r2SCAN+U, at 300 K with vibrations gives VO in #59 a V(300 K) from r2SCAN+U including phonons of 10.14 Å3/atom. Experiment gives VO (Fm-3m) a volume of 8.57 Å³/atom (diffraction). r2SCAN gives Ca2GaON in P4/nmm a volume per atom of 15.0 Å3/atom.